Computed values

orthorhombic KSmHf2O6 in Pmn21, No. 31
functional: HSE06
remark: 4f levels left out
calculated min. direct gap: 5.95 eV

monoclinic KAg3Se2 in C2/m, No. 12
functional: HSE06
calculated min. direct gap: 0.85 eV
theoretical density: 5.79 g/cm^3
decomposition energy (negative if stable): -7 meV atom⁻¹

rhombohedral Ba2OS in R-3m, No. 166
functional: HSE06
calculated min. direct gap: 3.18 eV

ZrNF in P21/c
functional: HSE06
calculated min. direct gap: 3.77 eV

Cs2YIO6 in Fm-3m
functional: HSE06
calculated min. direct gap: 3.91 eV
theoretical density: 6.28 g/cm^3
decomposition energy (negative if stable): 128 meV atom⁻¹

monoclinic KBCN in Cc, No. 9
functional: r2SCAN
calculated min. direct gap: 0.29 eV

NaTi2N3 in Cmcm
functional: HSE06
calculated min. direct gap: 0.82 eV

orthorhombic LiSrTa2O6(OH) in Ama2, No. 40
functional: HSE06
calculated min. direct gap: 3.87 eV

rhombohedral Al2CO in R-3m, No. 166
functional: HSE06
calculated min. direct gap: 1.37 eV

rhombohedral Pb3(AsO4)2 in R-3m, No. 166
functional: HSE06
calculated min. direct gap: 4.44 eV

fluorite ZrO2
functional: r2SCAN
calculated min. direct gap: 4.28 eV
expt.: ZrO2 (monoclinic, P21/c): smallest direct gap 5.3 eV (electron energy loss spectroscopy)

tetragonal TlPb2BiO4 in P4mm, No. 99
functional: HSE06
calculated min. direct gap: 1.82 eV
theoretical density: 8.45 g/cm^3
decomposition energy (negative if stable): 34 meV atom⁻¹

LiBiS2 in Fd-3m
functional: HSE06
calculated min. direct gap: 2.67 eV

TiWO5 in Cmcm
functional: r2SCAN
calculated min. direct gap: 1.88 eV

Ba2Cu2HgO4 in C2/m
functional: HSE06
calculated min. direct gap: 3.01 eV

tetragonal Hg2SnCl6 in I-4, No. 82
functional: HSE06
calculated min. direct gap: 2.86 eV

InPS4 in I-4
functional: HSE06
calculated min. direct gap: 3.60 eV
expt.: band gap 3.44 eV

tetragonal LiBiOBr2 in P4/nmm, No. 129
functional: HSE06
calculated min. direct gap: 3.33 eV

tetragonal MgF2
functional: PBE0
calculated min. direct gap: 10.16 eV
theoretical density: 3.15 g/cm^3
expt.: band gap 12.2 eV, density 3.18 g/cm³ (Irtran 1)

tetragonal RbBF4 in I41/amd, No. 141
functional: HSE06
calculated min. direct gap: 10.23 eV

monoclinic BaZr(AsO4)2 in C2/m, No. 12
functional: HSE06
calculated min. direct gap: 5.74 eV

Ba2SrAsN in Cmcm
functional: HSE06
calculated min. direct gap: 1.40 eV
theoretical density: 5.11 g/cm^3
decomposition energy (negative if stable): 31 meV atom⁻¹

ThBr2Cl2 in C2/m
functional: HSE06
calculated min. direct gap: 4.89 eV

monoclinic Lu(SeO3)F in P21/c, No. 14
functional: HSE06
calculated min. direct gap: 6.02 eV